| Compound | Symmetry | System | Method | Remark | Result | observed |
|---|---|---|---|---|---|---|
| Nb4BPS2 | #164 | - | SevenNet-l3i5 (machine-learned potential) | without LO-TO splitting | highest zone-center phonon 570 cm-1 | - |
| Ca2TiSnO6 | #123 | - | PW91 | doubtful: it includes the strain energy of another functional's geometry | formation energy -2.66 eV/atom | - |
| Zr2N2O | #11 | biaxial ε∥ = +3%, (001) plane | DFT (PBE) | - | energy relative to the unstrained cell 27.19 meV/atom; mean in-plane stress, positive in tension 10.85 GPa | - |
| CoAg | Pm-3m | - | PET-OMat-S (machine-learned potential) | - | formation energy 0.53 eV/atom | - |
| TaNbP2 | #166 | keeping the TaNbAs2 lattice | TPSS | doubtful | mean Fermi velocity 5.066 10⁵ m/s | - |
| Ba2SrTeO6 | #148 | - | PET-MAD-S 1.6 (machine-learned potential) | - | volume 15.9 Å³/atom | - |
| WSSe | #187 | - | GW (G₀W₀@PBE) | doubtful | calculated band gap 1.25 eV | WSSe (P3m1): optical gap 1.84 eV (film, 1 layer, photoluminescence band centre) |
| NiAs-type MoN | P63/mmc | +2% uniaxial strain along [1-100], other dimensions held | MACE-MPA-0 (machine-learned potential) | - | energy relative to the unstrained cell 7.669 meV/atom; uniaxial stress, positive in tension 11.93 GPa | - |
| HfSnSiGeO8 | #8 | - | DFT (PBE) | - | formation energy -2.22 eV/atom | - |
| ZrSe2 | Fm-3m | - | r2SCAN+D3(BJ) | doubtful | density of states within about 0.2 eV of the Fermi level 0.279 states/eV per atom | - |
| Al2PAs | #115 | strained +3% in shear between [100] and [001] | PET-OMAD-S (machine-learned potential) | - | energy relative to the unstrained cell 3.151 meV/atom; shear stress 1.538 GPa | - |
| SrRu2As2 | #139 | - | DFT (PBEsol) | - | lowest optical phonon at the zone centre (negative if imaginary) 102.9 cm⁻¹ | - |
| In2GaAlS6 | #146 | - | DFT (PBE) | - | calculated band gap 0.68 eV | - |
| LaFe3B4O12 | #5 | - | PBE+U | - | magnetic moment 0.25 μB/atom | - |
| La4AgHgCu2Sb8 | #121 | ε_[001] = -3%, uniaxial | PBE+D3(BJ) | doubtful | density of states within about 0.4 eV of the Fermi level 0.210 states/eV per atom | - |
| SrSnO3 | #148 | ε_[0001] = -3%, uniaxial | rigid-ion Morse (force field) | - | volume 14.6 Å³/atom | unstrained SrSnO3 (Pnma): volume 13.07 Å³/atom (diffraction) |
| O3-NaRhO2 | R-3m | +1.5% biaxial strain in the (0001) plane | DFT (PBE) | - | calculated band gap 1.14 eV | unstrained NaRhO2 (R-3m): band gap 1.8 eV (298 K, UV-vis diffuse reflectance) |
| CsAlH4 | #119 | - | DFT (PBE) | - | calculated band gap 4.49 eV | - |
| Sr2ZrTiO6 | #38 | keeping the Ba2ZrTiO6 lattice | DFT (PBEsol) | - | mean distance to the nearest neighbour 2.072 Å; mean distance from the Sr site to its 12 nearest neighbours 2.915 Å | - |
| CrF2 | #14 | biaxial ε∥ = -1.2%, (100) plane | r2SCAN0 | - | magnetic moment 1.33 μB/atom | - |
| Cu2HgPbTe4 | #121 | - | PET-MAD-S 1.6 (machine-learned potential) | - | elastic constant C44 13.76 GPa; Poisson's ratio (Hill average) 0.382; longitudinal speed of sound in a polycrystal 2.914 km/s; transverse speed of sound in a polycrystal 1.275 km/s; elastic Debye temperature 135.9 K | - |
| MnZn4 | #229 | - | DFT (PBE) | not the ground state; doubtful | density of states within about 0.4 eV of the Fermi level 0.727 states/eV per atom | - |
| CaMn2Sb2 | P-3m1 | - | DFT (PBEsol) | doubtful | density of states within about 0.2 eV of the Fermi level 0.299 states/eV per atom | - |
| zinc-blende CdS | F-43m | - | r2SCAN+D3(BJ) | - | volume 25.0 Å³/atom | volume 24.81 Å³/atom (diffraction) |
| HgZn3S4 | #156 | - | PET-OMAD-S (machine-learned potential) | - | formation energy -0.64 eV/atom | - |
| HfPtS4 | #10 | +1.5% biaxial (100) strain at constant perpendicular cell length | PBE+D3(BJ) | - | calculated band gap 0.66 eV | - |
| NbZr2N3 | #164 | keeping the HfZr2N3 lattice | DFT (PBEsol) | - | mean distance to the nearest neighbour 2.257 Å; mean distance from the Nb site to its 6 nearest neighbours 2.236 Å | - |
| Hf2ZrTaO8 | #25 | - | DFT (PBEsol) | doubtful | density of states within about 0.4 eV of the Fermi level 0.294 states/eV per atom | - |
| TiSnS4 | #156 | - | MACE-MPA-0+D3(BJ) (machine-learned potential) | - | shear modulus (Hill average) 25.81 GPa; Young's modulus (Hill average) 65.16 GPa; elastic constant C11 139.7 GPa; elastic constant C12 39.61 GPa; elastic constant C13 14.45 GPa; elastic constant C33 51.90 GPa | - |
| MgH4ZnO4 | P2/m | -2.4% biaxial strain in the (100) plane | HSE06@PBE | - | calculated smallest direct gap 5.369 eV | - |
| HfZrTi2O8 | #12 | - | DFT (PBE) | doubtful | electron effective mass 0.95 m_e | - |
| Ag2InTaO5 | #99 | pressure: 10 GPa | PET-OMAD-S (machine-learned potential) | - | volume 13.1 Å³/atom | - |